Calculated properties

* Gd3YO6 (space group Ia-3): DFT-r2SCAN density 7.02 g/cm³, energy above competing phases -1 meV/atom, cohesive energy 7.07 eV/atom
* Mg2ZnS3 (space group Cc): r²SCAN with independent particles and HSE06's gap Abbe number 23.0, spread of the onset of absorption between polarisations 0.02 eV, electronic permittivity by independent particles 4.28, limiting solar efficiency of a film 500 nm thick 0.0 %, absorption coefficient at 589 nm 0.00 per μm
* tetragonal Pd8Fe (space group I4/mmm): r²SCAN, for the best-conducting or the mean polarisation energy of the lowest plasmon for the best-conducting or the mean polarisation 7.78 eV
* Sc3CoC4 (space group Immm): r²SCAN+rVV10 volume 11.0 Å³ per atom; vs measured: volume 11.11 Å³/atom (293 K, diffraction)
* orthorhombic Ga4Ca2Si5O18 (space group Cccm): DFT-HSE06 calculated band gap 6.05 eV
* elpasolite GaKRb2F6: r²SCAN with independent particles and HSE06's gap Abbe number 107.3, spread of the onset of absorption between polarisations 0.00 eV, electronic permittivity by independent particles 2.04, limiting solar efficiency of a film 500 nm thick 0.0 %, absorption coefficient at 589 nm 0.00 per μm
* CaSc2O4 (space group Pnma): r²SCAN+rVV10 density 3.96 g/cm³, energy above competing phases -24 meV/atom, cohesive energy 6.90 eV/atom; vs measured: density 3.89 g/cm³
* rhombohedral Sb2Te3 (space group R-3m): r²SCAN's bands fitted to HSE06's (with spin-orbit coupling) band gap of the bands used, in HSE06 with spin-orbit coupling 0.07 eV
* rhombohedral Be2Ni7Dy3 (space group R-3m): DFT-r2SCAN bulk modulus 139 GPa
* Cd5OS4 (space group I-4m2), temperature: 300: Boltzmann equation in the hybrid HSE06 mean lattice thermal conductivity at 300 K by the Boltzmann equation in HSE06 7.89 W/(m K), lattice thermal conductivity in its worst direction at 300 K by the Boltzmann equation in HSE06 6.20 W/(m K), ratio of the best direction's lattice thermal conductivity to the worst's at 300 K by the Boltzmann equation in HSE06 1.41, mean width of the phonons, as a share of their frequency, at 300 K by the Boltzmann equation in HSE06 1.31 %, share of the lattice thermal conductivity that is tunnelling between modes at 300 K by the Boltzmann equation in HSE06 1.74 %
* orthorhombic RhMn2 (space group Cmcm), (0 0 1) surface: DFT-r2SCAN work function 4.20 eV
* hexagonal Ir3Re (space group P6_3/mmc): DFT-r2SCAN spin polarisation of the current, negative for the minority spin 0.00 %, lowest plasma frequency of any direction 5.50 eV, highest plasma frequency of any direction 5.80 eV, resistivity times mean free path 7.6 10⁻¹⁶ Ω m², resistivity times mean free path, along the best axis 6.9 10⁻¹⁶ Ω m², resistivity times mean free path, along the worst axis 7.9 10⁻¹⁶ Ω m²
* rhombohedral Ni2Ge3O8 (space group R-3m), temperature: 600: Boltzmann equation in r²SCAN+U (remark: without scattering by spins) mean lattice thermal conductivity in r2SCAN+U at 600 K 6.61 W/(m K), lattice thermal conductivity in its worst direction at 600 K by the Boltzmann equation in r2SCAN+U 3.61 W/(m K), ratio of the best direction's lattice thermal conductivity to the worst's at 600 K by the Boltzmann equation in r2SCAN+U 2.25
* Ba3Sn2O7 (space group I4/mmm): DFT-r2SCAN lattice thermal conductivity along a at 300 K by the Boltzmann equation in r2SCAN 6.30 W/(m K), lattice thermal conductivity along b at 300 K by the Boltzmann equation in r2SCAN 6.30 W/(m K), lattice thermal conductivity along c at 300 K by the Boltzmann equation in r2SCAN 3.35 W/(m K), free path beyond which half of the heat is carried at 300 K by the Boltzmann equation in r2SCAN 35.0 nm, mean lattice thermal conductivity with one isotope of each element at 300 K by the Boltzmann equation in r2SCAN 5.34 W/(m K), share of the heat-carrying phonons' scattering that is by four-phonon collisions at 300 K by the Boltzmann equation in r2SCAN 8.6 %
* monoclinic MoVTi3 (space group P2_1/m): DFT-r2SCAN shear modulus 52 GPa, Young's modulus 138 GPa
* SrTh2Te5 (space group P21/c): r²SCAN+rVV10 magnetic moment 0.00 μB per atom
* orthorhombic CuPt3 (space group Cmmm): DFT-r2SCAN bulk modulus 248 GPa
* Mn4RuAl5 (space group P4/m), (110) surface: DFT-r2SCAN surface energy 2.02 J/m²
* tetragonal ordered Mg0.5Hg0.5Te (space group I-42d), temperature: 300: Boltzmann equation in r²SCAN mean lattice thermal conductivity in r2SCAN at 300 K 0.791 W/(m K), lattice thermal conductivity in its worst direction at 300 K by the Boltzmann equation in r2SCAN 0.79 W/(m K), ratio of the best direction's lattice thermal conductivity to the worst's at 300 K by the Boltzmann equation in r2SCAN 1.01, mean width of the phonons, as a share of their frequency, at 300 K by the Boltzmann equation in r2SCAN 4.45 %, share of the lattice thermal conductivity that is tunnelling between modes at 300 K by the Boltzmann equation in r2SCAN 10.43 %
* orthorhombic Al15Rh7Ti8 (space group Imm2): DFT-r2SCAN mean ε2 of the transitions between bands from 800 to 2500 nm 34.7, mean absorption of a small sphere in water from 700 to 1350 nm 4.8 μm² per μm³, mean absorption of a small sphere in water from 400 to 700 nm 14.2 μm² per μm³
* tetragonal ZnLa2Sb4 (space group P-4m2): r²SCAN+rVV10 volume 28.4 Å³ per atom
* hexagonal Co21Nd5B4 (space group P6/mmm): DFT-r2SCAN formation energy -0.10 eV per atom
* orthorhombic nickel trialuminide (space group Pnma): DFT-r2SCAN magnetic moment 0.00 μB per atom
* La2BiTe (space group R-3m): r²SCAN+rVV10, from the optical spectrum plasma energy of the free electrons 3.77 eV
* tetragonal ordered Mg0.25Zn0.75Te (space group I-42m), gap: own, wavelength: 589, thickness: 500: DFT-r2SCAN calculated height of the onset of absorption above the band gap 0.03 eV, calculated Kane energy of the transition across the least direct gap 12.21 eV, refractive index at 589 nm 2.79, birefringence at 589 nm 0.000
* ErMgTl (space group P-62m): DFT-r2SCAN formation energy -0.41 eV per atom
* orthorhombic InLuO3 (space group Ibca), temperature: 300, mass of: In, mass: 175.0: Boltzmann equation in r²SCAN, with In's mass set to 175 mean lattice thermal conductivity at 300 K by the Boltzmann equation in r2SCAN, with one element's mass changed 10.52 W/(m K), lattice thermal conductivity in its best direction at 300 K by the Boltzmann equation in r2SCAN, with one element's mass changed 10.95 W/(m K), lattice thermal conductivity in its worst direction at 300 K by the Boltzmann equation in r2SCAN, with one element's mass changed 10.17 W/(m K), ratio of the best direction's lattice thermal conductivity to the worst's at 300 K by the Boltzmann equation in r2SCAN, with one element's mass changed 1.08, mean lattice thermal conductivity with one isotope of each element at 300 K by the Boltzmann equation in r2SCAN, with one element's mass changed 10.53 W/(m K), mean width of the phonons, as a share of their frequency, at 300 K by the Boltzmann equation in r2SCAN, with one element's mass changed 1.76 %
* orthorhombic FeMn3 (space group Immm), (0 0 1) surface: r²SCAN+rVV10 surface energy 2.48 J/m²
* monoclinic Sn2InS4 (space group C2/m), (2 0 -1) surface: r²SCAN+rVV10 surface energy 0.15 J/m²
* Ho2PtBr2 (space group R-3m): DFT-r2SCAN (remark: only rough, in a semimetal) ratio of the second-greatest to the greatest of the three principal plasma energies 1
* tetragonal Cu2La4F (space group I4/mmm): Meep, on r²SCAN wire-grid extinction ratio at 193 nm 5.4 dB, wire-grid transmittance at 193 nm 20 %
* Ge2SeS (space group Pmc21): DFT-HSE06 calculated least direct gap 1.61 eV; vs measured: Ge2SeS (alloy, Pnma): smallest direct gap 1.38 eV (polarised absorption and photoreflectance)